- BC2N (P2221), +2% uniaxial strain along [001]: PBEsol calculated smallest direct gap 2.116 eV
- B4N3P (No. 187): HSEsol calculated smallest direct gap 0.387 eV
- MoSeTe (No. 187), -3% biaxial strain in the (0001) plane: B3LYP calculated smallest direct gap 1.737 eV
- Li4Cl3Br (Cmmm), -3% uniaxial strain along [100], other dimensions held: PBE calculated smallest direct gap 5.639 eV
- S (No. 152): GW (G0W0 from PBEsol) calculated smallest direct gap 3.300 eV
- LiBiO3 (No. 148): PBE0@PBE calculated smallest direct gap 3.245 eV; vs experiment: LiBiO3 (Pccn): optical gap 1.63 eV (diffuse reflectance)
- HfSi2N4 (No. 6): HSE06@PBE calculated smallest direct gap 3.630 eV
- ordered SrZr0.5Ti0.5O3 (No. 25): PBE calculated smallest direct gap 2.861 eV
- 2H-SnS2 (No. 164), -1.6% biaxial strain in the (0001) plane: r2SCAN+D3(BJ) calculated smallest direct gap 2.266 eV; vs experiment: unstrained SnS2 (CdI2 type (C6), P-3m1): smallest direct gap 2.88 eV (direct transition, optical absorption)
- LuGa2AlO6 (No. 146): HSE06@PBE calculated smallest direct gap 5.430 eV
- ordered Ge0.75Si0.25 (No. 156): HSEsol calculated smallest direct gap 0.596 eV
- ordered Cd0.5Zn0.5S (No. 160), -1.6% uniaxial strain along [0001]: TPSS calculated smallest direct gap 1.577 eV
- Sr2AlNbO6 (No. 123), -0.8% biaxial strain in the (001) plane: optB88-vdW calculated smallest direct gap 0.991 eV
- Hf3ZrO8 (P1), +1.5% biaxial strain in the (001) plane: PBE0@PBE calculated smallest direct gap 7.011 eV
- β-quartz SiO2: PBE calculated smallest direct gap 5.790 eV; vs experiment: SiO2 (P42/mnm): optical gap 8.75 eV (single crystal, 290 K, optical absorption threshold)
- SnGeO4 (Pnc2): HSE06@PBE calculated smallest direct gap 3.159 eV
- BN (F-43m), +1.2% uniaxial strain along [110]: non-SCC DFTB (tight binding) calculated smallest direct gap 8.647 eV; vs experiment: BN (hexagonal (h-BN), P63/mmc): smallest direct gap 6.4 eV (film, 300 K, photocurrent spectroscopy)
- Cd2MgBr6 (P-3m1): PBE calculated smallest direct gap 2.075 eV
- 2H-LiNbS2: PBEsol calculated smallest direct gap 1.625 eV
- CuAu-ordered GaP0.5As0.5, +1% uniaxial strain along [001]: HSE06@PBE calculated smallest direct gap 1.881 eV; vs experiment: GaP0.5As0.5 (alloy, F-43m): smallest direct gap 2.04 eV (polycrystal, 1e+17 carriers per cm³, 300 K, electroreflectance)
- ordered Ga0.25Al0.75As (No. 38), -3% uniaxial strain along [100]: HSE06@PBE calculated smallest direct gap 1.795 eV; vs experiment: unstrained Ga0.25Al0.75As (alloy, F-43m): smallest direct gap 2.42 eV (300 K, Schottky barrier photoresponse)
- ordered Sc0.8Al0.1Ga0.1N (No. 166): HSE06 calculated smallest direct gap 2.317 eV
- hexagonal GeO2: PBEsol calculated smallest direct gap 3.235 eV; vs experiment: band gap 6.6 eV (hexagonal, quartz type)
- Ca3SnO (No. 221), on the lattice of Sr3SnO: HSE06 calculated smallest direct gap 0.600 eV